Formula, Symmetry, observed, Functional, Volume per atom [Å3/atom]
CaLa2Ni2Pt7, "R-3m, rhombohedral", -, r²SCAN, 18.3
germanium ditelluride, "Fdd2, orthorhombic", -, r²SCAN+rVV10, 36.5
HfNbO6Sr2, "C2/m, monoclinic", -, r²SCAN, 13.4
silver chromium diselenide, "R-3m, rhombohedral", "AgCrSe2 (R3m): volume 20.66 Å³/atom (4 K, diffraction)", r²SCAN, 19.9
MgO6SnTe, "P321, trigonal", -, r²SCAN, 11.5
Cl6CsPuZn, "P312, trigonal", -, r²SCAN+U, 34.7
Pd3Ag8, C2/m, -, r²SCAN, 16.5
BaSeTe, "Cc, monoclinic", -, r²SCAN+rVV10, 36.8